Calculated properties

Compound & Space group & Case & Method & Remark & Result & measured \\
\hline
Zr3Ni20B6 & Fm-3m & - & PBE & - & highest spin moment of any atom 0.000 μ_B & - \\
TaVO4 & P2/m & - & PBE & not the ground state & highest spin moment of any atom 1.424 μ_B & - \\
HfCo3B4 & P63/m, hexagonal & - & PBE & - & highest spin moment of any atom 0.000 μ_B & - \\
ordered MnS0.5Te0.5 & P3m1, trigonal & - & SCAN & - & highest spin moment of any atom 4.098 μ_B & - \\
RbAgVF6 & Imma, orthorhombic & - & PBE+U & - & highest spin moment of any atom 1.220 μ_B & - \\
CoV2P4O14 & P-1, triclinic & - & PBE+U & - & highest spin moment of any atom 2.780 μ_B & - \\
Sb2FeGaO6 & R3 & -3% biaxial strain in the (0001) plane & HSE06 & - & highest spin moment of any atom 4.170 μ_B & - \\
Mg3VO4 & Pm-3m, cubic & - & HSE06 & - & highest spin moment of any atom 2.181 μ_B & - \\
Ag3FeP2O8 & C2/m, monoclinic & - & r²SCAN & - & highest spin moment of any atom 4.210 μ_B & - \\
TlCrS2 & R-3m, rhombohedral & - & PBEsol & not the ground state & highest spin moment of any atom 2.551 μ_B & - \\
Co2Ru2O7 & Fd-3m, cubic & - & r²SCAN & - & highest spin moment of any atom 2.770 μ_B & - \\
Ba4AuCrO6 & Cmcm & - & r²SCAN & - & highest spin moment of any atom 2.730 μ_B & - \\
KCoNb2O7 & Pmc21, orthorhombic & - & r²SCAN & - & highest spin moment of any atom 2.930 μ_B & - \\
CrZrN2Cl & F222 & on the lattice of VZrN2Cl & PBEsol & - & highest spin moment of any atom 2.191 μ_B & - \\
NaMn4AgO8 & Pc, monoclinic & - & PBE+U & - & highest spin moment of any atom 3.900 μ_B & - \\
CuWO4 & P-1 & +1% uniaxial strain along [010] & PBE & - & highest spin moment of any atom 0.610 μ_B; E(ε) − E(0) 0.453 meV/atom; longitudinal stress in uniaxial tension (+) or compression (−) 1.366 GPa & unstrained CuWO4 (triclinic cuproscheelite, P-1): ordered moment = 0.67 μB (for Cu) \\